Computed values

PBEsol+SOC gives AgScSeS (space group R3m, rhombohedral) (on the lattice of AgInSeS) a computed Eg of 1.03 eV.
r2SCANh predicts that ordered Mg₀.₂₅Cd₀.₇₅Te (space group P4̄m2, tetragonal) (on the lattice of MgZn3Te4) has a computed Eg of 2.69 eV.
rev-vdW-DF2 predicts that Hg₃Bi₂S₂Cl₈ (space group C2/m, monoclinic) has a computed Eg of 2.84 eV. Experiment gives Hg3Bi2S2Cl8 (C2/m) a band gap of 3.26 eV (optical measurement).
DFT-r2SCAN gives Rb₅AgO₂Se (space group P4/mmm, tetragonal) (on the lattice of Rb5AgO2Te) a computed Eg of 1.52 eV.
mBEEF predicts that chromium dinitride (CrN₂) (space group P6₃/mmc, hexagonal) has a computed Eg of 0.61 eV.
r2SCAN+D3(BJ) predicts that HfPtTe₄ (space group C2/m, monoclinic) has a computed Eg of 0.00 eV.
vdW-DF-cx gives Pb₃SnSe₄ (space group C2/m, monoclinic) (at 2 GPa) (remark: doubtful: the gap is so narrow that the bands may be crossed or inverted) a computed Eg of 0.09 eV.
rVV10 predicts that C₃H₅AuFAs (space group P2₁/m, monoclinic) has a computed Eg of 0.00 eV.
DFT-HSE06 predicts that Pb₄SnSe₃Te₂ (space group R3m, rhombohedral) has a computed Eg of 0.69 eV.
HISS gives SrAg2Te2 (space group P-3m1) a computed Eg of 2.11 eV.
DFT-HSE06 gives MnAu₃Ga (space group P2₁/m, monoclinic) (spins alternating (010) planes) a computed Eg of 0.00 eV.
HSE06+D3 predicts that C6H18AlCl3N2 (space group Pnma) (+2% uniaxial strain along [100], other dimensions held) has a computed Eg of 7.32 eV.
r2SCAN+D3(BJ) predicts that Mo₃S₂Se₄ (space group Cm, monoclinic) (+2.25% biaxial strain in the (001) plane) has a computed Eg of 1.00 eV.
DFT-r2SCAN gives Sc2FeC2 (space group C2/m) a computed Eg of 0.00 eV.
DFT-HSE06 predicts that Rb5CuBiAs (space group R3m) has a computed Eg of 0.84 eV.
DD-r2SCANH predicts that CsCl-type cesium bromide (-2.4% biaxial strain in the (110) plane) has a computed Eg of 7.15 eV. Measurements on unstrained CsBr (CsCl type, Pm-3m) find a band gap of 7.3 eV (mostly low-temperature values).
DFT-HSE06 predicts that AlIn₂Sb₃ (space group Imm2, orthorhombic) (+2% uniaxial strain along [100]) has a computed Eg of 0.00 eV.
DFT-HSE06 predicts that WNbPt₂ (space group Cmmm, orthorhombic) has a computed Eg of 0.00 eV.
TM predicts that UPt (space group Cmcm) (+3.6% biaxial strain in the (001) plane) has a computed Eg of 0.00 eV. Experiment gives unstrained UPt (phase not stated) a band gap of 0 eV (a metal, no gap).
DD-r2SCANH gives Sr₂AgO₂I (space group R3̄m, rhombohedral) a computed Eg of 4.66 eV.
DFT-HSE06 predicts that Ni₅AgSe (space group P4/mmm, tetragonal) has a computed Eg of 0.00 eV.
DFT-HSE06 gives Pb2SnSeTe2 (space group Immm) a computed Eg of 0.53 eV.
HSE06+D3(BJ) gives ordered W₀.₂₅Mo₀.₇₅S₁.₇₅Se₀.₂₅ (space group P3m1, trigonal) a computed Eg of 0.98 eV.
DFT-r2SCAN predicts that Rh₂Pd₃ (space group R3̄m, rhombohedral) (-0.8% uniaxial strain along [1-100]) has a computed Eg of 0.00 eV.